First-principles data

Lu1 Nb2 Sc1 Si2 (Ima2) was studied in r2SCAN meta-GGA, where its a equals 7.532 Å, its b-axis length equals 8.173 Å, its cell length c equals 14.89 Å, its mass per unit volume equals 6.695 g/cm^3 and its average nearest-neighbor distance equals 2.763 Å. Within sX-LDA, Hf1 Mo1 O8 Ti1 Zr1 (P222) (-0.8% uniaxial strain along [010]) is found to have a theoretical band gap E_g of 2.13 eV. Al2 Ba1 O6 Zr1 (R32) was studied in PBE0-1/3, where its theoretical smallest valence-to-conduction band gap at the same k-point equals 6.134 eV. ZnCdGe2P2As2 (C2) was studied in r2SCAN meta-GGA, where its cell volume per atom equals 22.5 Å3/atom. A sheet of ZrSnS2Se2 (-1% biaxial strain in its plane) was studied in r²SCAN+rVV10 (remark: doubtful), where its E_vac − E_CBM equals 6.26 eV. Cd3 Mg1 Se5 Sn1 (R3m) was studied in WC, where its average DOS within approximately ±0.2 eV of the Fermi level equals 0.084 states/eV per atom. Cs1 K5 P2 (P3m1) was studied in PET-OMAD-S (machine-learned potential), where its bulk modulus B_0 equals 14 GPa. Within MS1, In2 Pb3 S3 Te3 (R3m) is found to have an average DOS within approximately ±0.4 eV of the Fermi level of 0.259 states/eV per atom. Within r2SCAN meta-GGA, Fe5 Ti1 (F-43m) (remark: doubtful) is found to have a bulk modulus B_0 of 157 GPa. Au2HgGeS3Se (Cm) was studied in PET-OMAD-S (machine-learned potential), where its frequency of the lowest Γ-point optical mode (negative values denote imaginary frequencies) equals 29.96 1/cm. Within r2SCAN meta-GGA, RuAuCu4 (Pmmm) is found to have a cell volume per atom of 13.0 Å3/atom. C10H9NO2 (P21) (at 1 GPa) was studied in BEEF-vdW, where its cell volume per atom equals 9.8 Å3/atom. As measured, C10H9NO2 (P21) at ambient pressure has a volume of 9.85 Å³/atom (294 K, diffraction).